At the r²SCAN level, Au5Ga2 (space group Pnma, no. 62) shows a net spin moment of 0.00 Bohr magnetons per atom.

According to r²SCAN+U, a neutral O vacancy in MnP4O11 (space group P-1) has a M_tot(with vacancy) − M_tot(pristine) of 0.00 μ_B.

According to HSE, RuSi4P4 (space group P1, no. 1) has a calculated energy band gap of 2.22 eV. In experiments on it, the optical gap is 1.9 eV (at an unstated temperature, by diffuse reflectance).

At the r²SCAN level, Y4AsTe3 (space group Cmmm, no. 65) shows a formation energy per atom of -1.64 eV atom⁻¹.

At the r²SCAN level, a neutral O monovacancy in CaZrGeO5 (space group P-1, no. 2) (O-rich limit) shows an energy of formation of 4.10 eV.

According to HSE, Hg2ZnTe3 (space group Cc, no. 9) has a calculated energy band gap of 0.59 eV.

According to r²SCAN+rVV10, a (100)-oriented ordered Na2Se0.5S0.5 surface (space group P4/mmm, no. 123) has an E_surf of 0.44 J m-2.

At the GGA-PBEsol level, V3Si2 (space group P4/mbm, no. 127) shows a shear modulus G of 109 GPa and a Young's modulus of 276 GPa.

According to G₀W₀@r²SCAN, scheelite-type SrMoO4 (space group I41/a) (start: r²SCAN) has a min. Eg^dir (G0W0, r2SCAN start) of 6.23 eV and a r2SCAN-based G0W0 direct–fundamental gap difference of 0.00 eV.

At the r²SCAN level, ZrNbCo4 (space group F-43m, no. 216) shows a mass per unit volume of 8.64 g cm⁻³, an energy above the convex hull of competing phases of 83 meV/atom, an E_coh of 5.27 eV atom⁻¹ and a density of states at the Fermi energy of 0.95 per eV per atom.

At the HSE06+D3 level, VW17Se36 (space group P-6m2, no. 187) shows a V/N of 18.8 Å3/atom.

At the DD-r²SCANH with spin-orbit coupling level, Cd4OS3 (space group Pmn2_1, no. 31) shows a calculated energy band gap of 2.29 eV.

According to the study of doping limits (r²SCAN, against HSE06's band edges), CaAl2Sb2O7 (space group R-3c, no. 167) has a depth of the n-type pinning level below the bottom of the conduction band of 0.66 eV.

According to HSE, Ni2FeSbO6 (space group R3, no. 146) has a calculated direct band gap of 3.30 eV.

At the r²SCAN level, Ga2S3 (space group C2/c, no. 15) shows a V/N of 19.4 Å3/atom. In experiments on Ga2S3 (Cc), the volume is 21.34 Å³/atom (294 K, diffraction).

According to OFR2, Fe7Co2 (space group P-3m1) has a V/N of 11.2 Å3/atom.